Calculated properties

rhombohedral HgBaO<sub>2</sub> (space group R-3m), (0001) biaxial strain, ε = -1% by SCAN => volume 23.7 Å³ per atom; vs experimental value: unstrained HgBaO2 (P6322): volume = 20.59 Å³/atom (diffraction)
orthorhombic Pd<sub>2</sub>Nb (space group Immm) by DFT-PBEsol => volume 15.2 Å³ per atom
zinc-blende GaSb (space group F-43m) by DFT-PBE => volume 30.0 Å³ per atom
trigonal AlBN<sub>2</sub> (space group P3m1) by PET-OMat-S (machine-learned potential) => volume 8.4 Å³ per atom
alpha-Sn (space group Fd-3m), +1.5% biaxial strain in the (001) plane by DFT-PBE => volume 37.5 Å³ per atom; vs experimental value: unstrained Sn (Fd-3m): volume = 34.19 Å³/atom (diffraction)
hexagonal Al<sub>3</sub>Ir (space group P6<sub>3</sub>/mmc), (0001) biaxial strain, ε = -3% by SevenNet-l3i5 (machine-learned potential) => volume 15.2 Å³ per atom
rock-salt SnSe (space group Fm-3m) by DFT (LDA) => volume 25.6 Å³ per atom; vs experimental value: volume = 27.27 Å³/atom (diffraction)
TaN (space group P63/mmc) by DFT-r2SCAN => volume 10.7 Å³ per atom; vs experimental value: volume = 9.89 Å³/atom (diffraction)
rhombohedral AlGaO<sub>3</sub> (space group R3m), (0001) biaxial strain, ε = +1% by PET-OMat-S+D3(BJ) (machine-learned potential) => volume 10.4 Å³ per atom
rhombohedral NaNCO (space group R3m), pressurized to 5 GPa by DFT (LDA) => volume 11.5 Å³ per atom; vs experimental value: NaNCO (R3m) at ambient pressure: volume = 13.93 Å³/atom (diffraction)
Nb (space group Im-3m), at 3 GPa by DFT-PBEsol => volume 17.2 Å³ per atom; vs experimental value: Nb (Im-3m) at ambient pressure: volume = 18.56 Å³/atom (diffraction)
trigonal AlTi (space group P-3m1), (2+2) SL by DFT-PBEsol => volume 16.4 Å³ per atom
antifluorite Rb2Te (space group Fm-3m) by PET-OMat-S (machine-learned potential) => volume 53.1 Å³ per atom
trigonal In<sub>3</sub>Pd<sub>2</sub> (space group P-3m1) by PET-OMat-S (machine-learned potential) => volume 20.8 Å³ per atom
sphalerite-type CdTe by DFT-PBEsol => volume 34.2 Å³ per atom; vs experimental value: volume = 34.01 Å³/atom (diffraction)
BN (space group F-43m), at 4 GPa by DFT-PBEsol => volume 5.8 Å³ per atom; vs experimental value: BN (F-43m) at ambient pressure: volume = 5.91 Å³/atom (diffraction)
trigonal ordered Sc<sub>0.5</sub>Ga<sub>0.5</sub>N (space group P3m1), (0001) biaxial strain, ε = +1% by MACE-MPA-0 (machine-learned potential) => volume 13.2 Å³ per atom
cubic Li3Bi (space group Fm-3m) by r2SCAN+D3(BJ) => volume 18.2 Å³ per atom
C15 Mo<sub>2</sub>Zr (space group Fd-3m), (001) biaxial strain, ε = -1.2% by PET-OMat-S (machine-learned potential) => volume 18.2 Å³ per atom; vs experimental value: unstrained Mo2Zr (Fd-3m): volume = 18.36 Å³/atom (diffraction)
alpha-quartz SiO2 (space group P3121), +1% biaxial strain in the (0001) plane by DFT-PBEsol => volume 13.1 Å³ per atom; vs experimental value: unstrained SiO2 (P3121): volume = 12.58 Å³/atom (diffraction)
löllingite (FeAs<sub>2</sub>) by DFT-r2SCAN => volume 15.0 Å³ per atom; vs experimental value: volume = 15.24 Å³/atom (diffraction)
SrGaGeH (space group P3m1), +1% biaxial strain in the (0001) plane by PET-MAD-S 1.6 (machine-learned potential) => volume 19.4 Å³ per atom
zinc-blende GaP (space group F-43m) by PET-OMat-S+D3(BJ) (machine-learned potential) => volume 20.2 Å³ per atom; vs experimental value: volume = 20.24 Å³/atom (diffraction)
2H-SnS<sub>2</sub>, (0001) biaxial strain, ε = -0.75% by MACE-MPA-0+D3(BJ) (machine-learned potential) => volume 22.0 Å³ per atom